Simulation summary

B2O3 (space group Ia-3); r2SCAN; volume 17.7 A^3/atom; vs measured: B2O3 (P3121): volume = 9.05 Å³/atom (diffraction)
Ni₆Si₂B (space group P6̄2m, #189); PBEsol; volume 10.0 A^3/atom; vs measured: volume = 10.38 Å³/atom (diffraction)
Ta4ReRu (space group Cmmm); r2SCAN; volume 16.6 A^3/atom
Al₂MoO₆ (space group P4₂/mnm, #136); r2SCAN+U; volume 9.6 A^3/atom
Zr₃Al₃C₅ (space group P6₃/mmc, #194); r2SCAN+rVV10; volume 12.2 A^3/atom
Fe₆Si₂B (space group P6̄2m, #189); r2SCAN; volume 10.7 A^3/atom
Cs₁₁BaYZr₅As₁₂ (space group P1, #1); r2SCAN; volume 40.2 A^3/atom
MnAlSi (space group I4mm, #107); r2SCAN; volume 11.9 A^3/atom
AlVWO6 (space group Cmmm); r2SCAN+U; volume 10.1 A^3/atom
Na₂Cu₂SeS (space group P6̄m2, #187); r2SCAN+rVV10; volume 18.4 A^3/atom
Rb₁₆HgZn₄P₈ (space group R3̄m, #166); HSE06; volume 38.0 A^3/atom
ScCo₂B₂ (space group Imm2, #44); r2SCAN; volume 10.2 A^3/atom
SrHo₂Te₃ (space group P6₃/mmc, #194); r2SCAN; volume 31.4 A^3/atom
MgIn2SiP4 (space group I-4); r2SCAN+rVV10; volume 23.0 A^3/atom
Zn₃In₈Sn₃N₁₄ (space group P2₁, #4); r2SCAN+rVV10; volume 14.5 A^3/atom
Rb₄SnO₄ (space group I4₁/acd, #142); r2SCAN; volume 21.4 A^3/atom; vs measured: Rb4SnO4 (P-1): volume = 22.45 Å³/atom (293 K, diffraction)
Sc₂WC₃ (space group Immm, #71); r2SCAN; volume 11.4 A^3/atom
Hf₃Ni₃Bi₃Sb (space group R3c, #161); r2SCAN+rVV10; volume 19.3 A^3/atom
NiPdCu₆Be (space group I4mm, #107); r2SCAN; volume 11.3 A^3/atom
LiCu₅HfWTe₈ (space group Imm2, #44); HSE06; volume 28.4 A^3/atom
MnGe₂O₆ (space group Pnnm, #58); HSE06; volume 9.2 A^3/atom
Zn₂Ga₂Te₃ (space group I4₁/amd, #141); r2SCAN+rVV10; volume 28.0 A^3/atom
Al₆Sb₄Te₃ (space group Imm2, #44); r2SCAN+rVV10; volume 32.1 A^3/atom
SiB₄Se₄ (space group I4̄, #82); HSEsol; volume 15.0 A^3/atom